Computed values

At the DFT-HSE06 level, TiCu5 (space group Cmmm) shows a computed band gap of 0.00 eV.

According to DFT-PBEsol, InBi (space group P4/nmm) has a computed band gap of 0.00 eV.

At the LDA (VWN) level, WFePt2 (space group P4/mmm) shows a computed band gap of 0.00 eV.

In the lab, CuAl0.5Ga0.5O2 (alloy, R-3m) shows a band gap of 2.84 eV (optical absorption). According to DFT-HSE06, ordered CuAl0.5Ga0.5O2 (space group P2/m) (superlattice with a 1 + 1 repeat) has a computed band gap of 2.97 eV.

At the HSE12 level, Nb2IrPtSi2 (space group Pmc2_1) (superlattice with a 1 + 1 repeat) shows a computed band gap of 0.00 eV.

At the DFT-PBEsol level, Hg2SeS (space group P-4m2) (1 + 1 superlattice) shows a computed band gap of 0.00 eV.

According to WC, TiRh4Zn2Al (space group P4/mmm) has a computed band gap of 0.00 eV.

At the DFT-r2SCAN level, Ni2Pd3Au (space group Cmmm) shows a computed band gap of 0.00 eV.

At the B1WC level, ordered Ba0.5Sr0.5O (space group P-6m2) (superlattice with a 3 + 3 repeat) shows a computed band gap of 3.86 eV.

At the PBEsol+DMFT level, Sc2Mn2CoAl (space group C2/m) shows a computed band gap of 0.00 eV.

According to vdW-DF-C09, MoAsP (space group Pmc2_1) (superlattice with a 1 + 1 repeat) has a computed band gap of 0.00 eV.

According to DFT-HSE06, LuTi2Ir2 (space group I4/mmm) has a computed band gap of 0.00 eV.

According to HLE17, ordered Ba0.5Sr0.5NiZnGe2 (space group C222) has a computed band gap of 0.00 eV.

At the DFT-HSE06 level, ordered SnBiTe1.5Se1.5 (space group P-1) (superlattice with a 2 + 2 repeat) shows a computed band gap of 0.00 eV.

According to DFT-r2SCAN, CuAl5 (space group P4/mmm) has a computed band gap of 0.00 eV.

When CuAl0.5Ga0.5Te2 (alloy, I-42d) is measured, the band gap is 1.65 eV (film, optical absorption). At the DFT-PBEsol level, ordered CuAl0.5Ga0.5Te2 (space group I-4) (superlattice with a 1 + 1 repeat) shows a computed band gap of 0.67 eV.